DFT results

Task: estimate the DFT-r2SCAN result for Li4CoZnIn2 (space group R3m, #160) (+1.6% biaxial strain in the (10-10) plane).
Answer: electronic density of states near the Fermi level (within about 0.2 eV) 0.442 states/eV per atom

Q: What does vdW-DF-C09 give for ordered Zr0.5Ti0.5Si (space group P2_1/m, #11) (-0.8% biaxial strain in the (001) plane)?
A: The electronic density of states near the Fermi level (within about 0.2 eV) is 0.302 states/eV per atom.

Task: estimate the DFT-PBEsol result for CoAg2Cu (space group Ama2, #40) (+2% uniaxial strain along [010]).
Answer: electronic density of states near the Fermi level (within about 0.2 eV) 0.746 states/eV per atom, spin polarization near E_F -56.39 %, largest single-site spin moment (m_max) 1.576 μ_B, elastic strain energy 1.488 meV/atom and σ (uniaxial, tension positive) 1.634 GPa

Q: What does DFT-r2SCAN give for Cu (space group Fm-3m, #225)?
A: The electronic density of states near the Fermi level (within about 0.2 eV) is 0.282 states/eV per atom, the average band velocity magnitude at E_F is 11.53 10⁵ m/s, the G_H is 57.40 GPa, the E_Hill is 154.2 GPa, the elastic tensor component C11 is 201.3 GPa and the elastic tensor component C12 is 145.0 GPa.
In the lab, it shows a shear modulus of 44 GPa (approximate), a Young's modulus of 125 GPa (fcc, 298 K), a C11 of 168.3 GPa (fcc) and a C12 of 121.4 GPa (single crystal, 300 K).

Task: estimate the DFT-PBE result for TaNbAsP (space group Imm2, #44).
Answer: electronic density of states near the Fermi level (within about 0.2 eV) 0.160 states/eV per atom and average band velocity magnitude at E_F 3.521 10⁵ m/s

Q: What does TPSS give for TaNb2WRu2 (space group P4mm, #99) (+1.5% biaxial strain in the (110) plane, other dimensions held)?
A: The electronic density of states near the Fermi level (within about 0.2 eV) is 0.871 states/eV per atom.

Q: What does DFT-PBE give for Ti2ZrMoC4 (space group C2/m, #12) (+0.75% biaxial strain in the (001) plane)?
A: The electronic density of states near the Fermi level (within about 0.2 eV) is 0.348 states/eV per atom.

Q: What does DFT-r2SCAN give for Co2PtNiSi4 (space group Pm, #6) (-1.5% biaxial strain in the (001) plane, other dimensions held)?
A: The electronic density of states near the Fermi level (within about 0.2 eV) is 0.219 states/eV per atom.

Task: estimate the DFT-PBE result for Ba2TiRuO6 (space group P4/mmm, #123).
Answer: electronic density of states near the Fermi level (within about 0.2 eV) 0.382 states/eV per atom and spin polarization near E_F 18.34 %

Task: estimate the RPBE result for RuFe2Ni (space group P4/mmm, #123) (+3% uniaxial strain along [001]).
Answer: electronic density of states near the Fermi level (within about 0.2 eV) 1.498 states/eV per atom, average band velocity magnitude at E_F 1.985 10⁵ m/s, spin polarization near E_F -17.36 % and largest single-site spin moment (m_max) 2.435 μ_B

Task: estimate the DFT-PBEsol result for Ru (space group Fm-3m).
Answer: electronic density of states near the Fermi level (within about 0.2 eV) 1.055 states/eV per atom, average band velocity magnitude at E_F 6.903 10⁵ m/s, G_H 206.8 GPa, E_Hill 515.4 GPa, elastic tensor component C11 520.8 GPa and elastic tensor component C12 247.0 GPa
Measurements on Ru (P63/mmc) find a shear modulus of 176 GPa. Measurements on Ru (hcp, P63/mmc) find a Young's modulus of 414 GPa (293 K, static).

Task: estimate the DFT-PBE result for TiCoPtAl (space group Pmmm, #47).
Answer: electronic density of states near the Fermi level (within about 0.2 eV) 0.729 states/eV per atom, average band velocity magnitude at E_F 3.108 10⁵ m/s, spin polarization near E_F 26.83 % and largest single-site spin moment (m_max) 0.911 μ_B

Q: What does DFT (LDA) give for TiOHCl (space group Pmm2, #25) (+1.6% biaxial strain in the (001) plane)?
A: The electronic density of states near the Fermi level (within about 0.2 eV) is 0.616 states/eV per atom, the average band velocity magnitude at E_F is 1.731 10⁵ m/s, the spin polarization near E_F is -17.87 % and the largest single-site spin moment (m_max) is 0.160 μ_B.

Task: estimate the AM05 result for Hf2Ti2CN3 (space group R3m, #160) (+2% biaxial strain in the (0001) plane).
Answer: electronic density of states near the Fermi level (within about 0.2 eV) 0.384 states/eV per atom

Task: estimate the DFT-PBEsol result for ErNbMo4 (space group F-43m, #216) (-1% uniaxial strain along [110]).
Answer: electronic density of states near the Fermi level (within about 0.2 eV) 3.187 states/eV per atom, spin polarization near E_F -82.25 %, largest single-site spin moment (m_max) 2.616 μ_B, elastic strain energy 64.58 meV/atom and σ (uniaxial, tension positive) -1.166 GPa

Task: estimate the revTPSS result for IrNi2AgAl4 (space group P4/mmm).
Answer: electronic density of states near the Fermi level (within about 0.2 eV) 0.422 states/eV per atom

Q: What does DFT-PBEsol give for LiY2Pt (space group Fm-3m, #225)?
A: The electronic density of states near the Fermi level (within about 0.2 eV) is 0.770 states/eV per atom and the average band velocity magnitude at E_F is 3.144 10⁵ m/s.

Task: estimate the DFT-r2SCAN result for TiMoN2 (space group P3m1, #156).
Answer: electronic density of states near the Fermi level (within about 0.2 eV) 0.394 states/eV per atom and average band velocity magnitude at E_F 2.497 10⁵ m/s

Task: estimate the DFT-PBE result for L10 FePt (at 10 GPa).
Answer: electronic density of states near the Fermi level (within about 0.2 eV) 0.632 states/eV per atom, average band velocity magnitude at E_F 5.233 10⁵ m/s, spin polarization near E_F -35.77 %, largest single-site spin moment (m_max) 2.867 μ_B, free-carrier plasma energy averaged over all directions 6.650 eV and in-plane Drude plasma frequency 6.902 eV
Measurements on FePt (P4/mmm) find an ordered moment of 2.8 μB (for Fe, by neutron diffraction, on a bulk sample).

Task: estimate the DFT-r2SCAN result for ordered Cd0.75Zn0.25O (space group P-6m2, #187) (remark: doubtful).
Answer: electronic density of states near the Fermi level (within about 0.2 eV) 0.013 states/eV per atom

Q: What does DFT-PBE give for NaPdIn (space group F-43m) (at 1.5 GPa)?
A: The electronic density of states near the Fermi level (within about 0.2 eV) is 0.391 states/eV per atom and the average band velocity magnitude at E_F is 8.154 10⁵ m/s.

Task: estimate the DFT-r2SCAN result for Hf2WSiC4 (space group P3m1, #156) (at 6 GPa).
Answer: electronic density of states near the Fermi level (within about 0.2 eV) 0.362 states/eV per atom

Q: What does DFT-PBEsol give for TaNiGeSi (space group Pm)?
A: The electronic density of states near the Fermi level (within about 0.2 eV) is 0.422 states/eV per atom.

Q: What does SCAN give for InAl2 (space group P-3m1, #164)?
A: The electronic density of states near the Fermi level (within about 0.2 eV) is 0.412 states/eV per atom and the average band velocity magnitude at E_F is 13.69 10⁵ m/s.

Task: estimate the DFT-r2SCAN result for CuAuO2 (space group R-3m, #166) (at 8 GPa).
Answer: electronic density of states near the Fermi level (within about 0.2 eV) 0.289 states/eV per atom, average band velocity magnitude at E_F 3.986 10⁵ m/s, spin polarization near E_F -5.59 % and largest single-site spin moment (m_max) 0.843 μ_B

Q: What does PW91 give for V2W2CN3 (space group Pmm2) (+2% biaxial strain in the (001) plane, other dimensions held)?
A: The electronic density of states near the Fermi level (within about 0.2 eV) is 0.329 states/eV per atom, the elastic strain energy is 20.73 meV/atom and the mean biaxial stress (tension positive) is 16.06 GPa.

Task: estimate the r²SCAN+rVV10 result for PbSiCSn (space group R3m).
Answer: electronic density of states near the Fermi level (within about 0.2 eV) 0.346 states/eV per atom and average band velocity magnitude at E_F 8.579 10⁵ m/s

Task: estimate the DFT-PBE result for an isolated sheet of AlSb (+1.5% uniaxial strain in its plane, at right angles to a shortest lattice vector).
Answer: electronic density of states near the Fermi level (within about 0.2 eV) 0.475 states/eV per atom and σ_2D (uniaxial, tensile positive) -0.019 N/m

Task: estimate the vdW-DF2 result for Nb2RuAg (space group P4/mmm, #123).
Answer: electronic density of states near the Fermi level (within about 0.2 eV) 1.082 states/eV per atom and average band velocity magnitude at E_F 3.423 10⁵ m/s

Q: What does DFT-PBE give for B2 TiPt (space group Pm-3m, #221)?
A: The electronic density of states near the Fermi level (within about 0.2 eV) is 1.403 states/eV per atom and the average band velocity magnitude at E_F is 3.932 10⁵ m/s.

Q: What does r²SCAN+D3(BJ) give for Au5Bi (space group R32, #155) (remark: doubtful)?
A: The electronic density of states near the Fermi level (within about 0.2 eV) is 0.231 states/eV per atom.

Task: estimate the WC result for Ca2LaCP (space group P4mm, #99) (+1.5% biaxial strain in the (001) plane, other dimensions held).
Answer: electronic density of states near the Fermi level (within about 0.2 eV) 0.094 states/eV per atom